At the DD-r²SCANH level, RbVBr6 (space group C2/m) shows a calculated direct gap E_g,dir of 1.348 eV.
At the PBEsol level, CaMg5N2Bi2 (space group I4/mmm) shows a transverse sound velocity v_t of the polycrystalline aggregate of 3.181 km s⁻¹ and a Debye temperature Θ_D from the average sound velocity of 399.8 K.
According to HSE06, NiPSe (space group P3m1) (on the lattice of NiPTe) has a density of states within about 0.2 eV of the Fermi energy of 0.226 states/eV per atom and an average Fermi velocity of 8.328 10⁵ m/s.
According to TM, In3NAsSb (space group P3m1) (+1% uniaxial strain along [1-100]) has a density of states within about 0.2 eV of the Fermi energy of 0.167 states/eV per atom.
At the r2SCAN level, RbNaMgO2 (space group C2/c) shows an atomic volume of 15.8 A^3/atom.
At the PET-OMat-S (machine-learned potential) level, Sc4IrAg3 (space group P4/mmm) shows a minimum optical phonon frequency ω_min at the Γ point (imaginary modes negative) of 55.88 cm⁻¹.
At the PBEsol level, ordered Mg0.6Hg0.4O (space group I4/mmm) shows a density of states within about 0.2 eV of the Fermi energy of 0.095 states/eV per atom.
According to PET-OMat-S (machine-learned potential), KMgCuSe2 (space group P2/c) has an atomic volume of 27.1 A^3/atom.
According to HSE06, ordered ZnS0.5Se0.25Te0.25 (space group Pm) (-0.8% uniaxial strain along [100]) has a calculated band-gap energy of 2.01 eV.
According to SCAN, TaW3Mo3Al (space group R3) (on the lattice of TaNb3Mo3Al) has a density of states within about 0.2 eV of the Fermi energy of 0.797 states/eV per atom.
In the lab, NaS (P63/mmc) shows a formation enthalpy of -1.03 eV/atom (powder, 298.15 K, experimental value quoted from the National Bureau of Standards tables). According to LDA, β-NaS (space group P63/mmc) has a formation energy from the elements of -0.93 eV/atom.
According to r2SCAN, rhombohedral Sb (space group R-3m) (+1% biaxial strain in the (11-20) plane, other dimensions held) has a strain energy of 1.564 meV/atom and a mean biaxial stress (tension positive) of 0.774 GPa.